First-principles data

ScAgSn (P6<sub>3</sub>mc, hexagonal); r²SCAN; average volume per atom 21.5 Å³ per atom; vs measured: ScAgSn (P-62m): volume 20.94 Å³/atom (293 K, diffraction)
CrTiBr<sub>6</sub> (C2/c, monoclinic); r2SCAN+U+rVV10; enthalpy of formation -1.21 eV/atom
Ba<sub>2</sub>CaIn<sub>3</sub>Sn<sub>4</sub> (P-4m2, tetragonal); r²SCAN; average volume per atom 32.6 Å³ per atom
CaNiSnO(PO<sub>4</sub>)<sub>2</sub> (Pnma, orthorhombic); r2SCAN+U; total magnetic moment per atom 0.00 μB per atom